Crystal & Space group & Case & Theory & Result & lab value \\
\hline
CrPt$_6$Pb & P4/mmm & - & revTPSS & volume per atom 15.6 Å3/atom & - \\
SrYMg4Co2 & Amm2 & on the lattice of SrYMg4Pt2 & HSE06 hybrid DFT & density of states N(E) averaged over approximately E$_F$ ± 0.2 eV 0.466 states/eV per atom; spin polarization near the Fermi level -7.84 %; largest local spin magnetic moment μ$_{spin}$ 1.966 Bohr magnetons & - \\
Bi4GeSe3 & P2/c & - & r2SCAN meta-GGA & density of states N(E) averaged over approximately E$_F$ ± 0.4 eV 0.472 states/eV per atom & - \\
Mg$_2$Cu$_3$Si & R$\bar{3}$m & - & HSE06 hybrid DFT & calculated bandgap energy 0.00 eV & - \\
Sc$_5$Al$_3$ & I4/mcm & - & PET-OMat-S (machine-learned potential) & single-crystal elastic constant C44 19.00 GPa; Poisson's ratio (Voigt–Reuss–Hill average) 0.289; polycrystalline longitudinal sound velocity 6.032 km/s; shear sound speed (polycrystalline) 3.284 km/s; elastic Debye temperature θ$_D$ 393.2 K & - \\
BaCdTiSe$_4$ & P2$_1$/m & -1% biaxial strain in the (100) plane & GGA-PBEsol & volume per atom 27.2 Å3/atom & - \\
Fe$_3$Pt$_2$Pd & P4/mmm & spins 120° spiral & GGA-PBEsol & density of states N(E) averaged over approximately E$_F$ ± 0.4 eV 1.380 states/eV per atom; largest local spin magnetic moment μ$_{spin}$ 2.783 Bohr magnetons; energy relative to the FM-initialized state 186.6 meV per Fe atom & - \\
LaAuZnSb2 & P3m1 & - & HSEsol & calculated lowest direct band-gap energy E$_{dir}$ 0.151 eV & - \\
CsAlTe$_2$ & C2/c & - & RS-DDH & calculated bandgap energy 3.32 eV & - \\
BaRhBiO$_6$ & P312 & - & BEEF-vdW & largest local spin magnetic moment μ$_{spin}$ 1.001 Bohr magnetons & - \\
Ca$_3$GeO & Imma & +2% uniaxial strain along [100] & GGA-PBEsol & volume per atom 20.7 Å3/atom & unstrained Ca3GeO (Pm-3m): volume = 21.14 Å³/atom (diffraction) \\
C6H16O14 & P-1 & -1.5% biaxial strain in the (001) plane & rVV10 & direction-averaged hole mass m$_h$ (harmonic mean) 1.861 mₑ & - \\
Pb$_2$BiTaO$_6$ & P4/mmm & at 4 GPa & r2SCAN meta-GGA & cell parameter a 4.194 Å; unit-cell edge length c 8.420 Å; mass density 10.09 g cm⁻³; mean nearest-neighbor separation 2.214 Å; shortest Bi–neighbor distance in the first coordination shell 2.097 Å; distance from Bi to its farthest first-shell neighbor 2.288 Å & - \\
HfSn$_3$Se$_8$ & P$\bar{3}$m1 & - & rev-vdW-DF2 & volume per atom 26.0 Å3/atom & - \\
Hf$_2$MgSi$_2$ & Immm & - & PET-OMat-S (machine-learned potential) & Hill-averaged shear modulus G$_H$ 82.78 GPa; polycrystalline Young's modulus (Hill) 203.1 GPa; Poisson's ratio (Voigt–Reuss–Hill average) 0.227; polycrystalline longitudinal sound velocity 5.329 km/s; shear sound speed (polycrystalline) 3.168 km/s; elastic Debye temperature θ$_D$ 401.4 K & - \\
In$_5$GaSe$_6$ & Cm & -1% biaxial strain in the (001) plane & PET-OMAD-S+D3(BJ) (machine-learned potential) & strain energy per atom 1.497 meV atom⁻¹; ⟨σ$_∥$⟩ (tension positive) -0.912 GPa & - \\
Ru$_2$Pt$_7$ & P$\bar{3}$1m & - & BLYP & density of states N(E) averaged over approximately E$_F$ ± 0.2 eV 1.479 states/eV per atom & - \\
Zr$_5$Te$_4$ & I4/m & -0.8% biaxial strain in the (001) plane & r2SCAN meta-GGA & calculated bandgap energy 0.00 eV & - \\
rhodochrosite (manganese(II) carbonate) & R$\bar{3}$c & -1% uniaxial strain along [0001] & r2SCAN meta-GGA & largest local spin magnetic moment μ$_{spin}$ 4.562 Bohr magnetons; strain energy per atom 0.124 meV atom⁻¹; uniaxial tensile stress (negative in compression) -1.008 GPa & unstrained MnCO3 (calcite, R-3c): ordered moment = 5 μB (for Mn) \\
TiNb$_6$In & Amm2 & at 3 GPa & GGA-PBEsol & density of states N(E) averaged over approximately E$_F$ ± 0.2 eV 0.907 states/eV per atom & - \\
stannite CZSiS & - & - & GGA-PBEsol & calculated lowest direct band-gap energy E$_{dir}$ 1.210 eV & Cu2ZnSiS4 (wurtz-stannite, Pmn21): smallest direct gap = 3.32 eV (300 K) \\
SnPb$_4$S$_2$Te$_3$ & I4mm & +0.8% biaxial strain in the (001) plane & HSE06 hybrid DFT & cell parameter a 4.492 Å; unit-cell edge length c 31.52 Å; mass density 7.282 g cm⁻³; mean nearest-neighbor separation 2.956 Å; shortest Te–neighbor distance in the first coordination shell 3.083 Å; distance from Te to its farthest first-shell neighbor 3.615 Å & - \\
Cs$_2$CaZn$_2$S$_4$ & C2/m & - & GGA-PBEsol & calculated lowest direct band-gap energy E$_{dir}$ 2.537 eV & - \\
TiCrAs & P-62m & - & r2SCAN meta-GGA & density of states N(E) averaged over approximately E$_F$ ± 0.2 eV 0.586 states/eV per atom & - \\
In$_4$AlN$_3$As$_2$ & Cm & +2% uniaxial strain along [010] & r2SCAN+D3(BJ) & calculated bandgap energy 0.00 eV & - \\
ScBiTe & P4/nmm & - & HSE06 hybrid DFT & calculated bandgap energy 0.00 eV & - \\
La$_2$Cu$_2$O$_5$ & Pbam & +2.4% biaxial strain in the (001) plane & r2SCAN+SOC & density of states N(E) averaged over approximately E$_F$ ± 0.4 eV 0.244 states/eV per atom & - \\
SiBi$_4$Se$_7$ & P$\bar{3}$m1 & - & rVV10 & formation enthalpy -0.29 eV per atom & - \\
Pb$_3$Cd$_2$S$_5$ & C2/m & - & N12 & m$_e$* 0.34 mₑ & - \\
AsSe$_2$ & C2/m & at 2 GPa & PET-MAD-S 1.6+D3(BJ) (machine-learned potential) & volume per atom 23.3 Å3/atom & - \\
SiSSe & P2$_1$/c & - & LC-ωPBE & onset energy of strong light absorption (abs. coeff. 10/μm) 9.136 eV; reflectivity at 589 nm 9.202 %; index of refraction at 589 nm 1.871; k at 589 nm 0.000; index of refraction at 193 nm 2.071; k at 193 nm 0.000 & - \\
PdAuIn$_4$ & P4/mmm & - & PET-OMat-S (machine-learned potential) & single-crystal elastic constant C44 28.30 GPa; Poisson's ratio (Voigt–Reuss–Hill average) 0.306; polycrystalline longitudinal sound velocity 3.164 km/s; shear sound speed (polycrystalline) 1.673 km/s; elastic Debye temperature θ$_D$ 194.1 K & - \\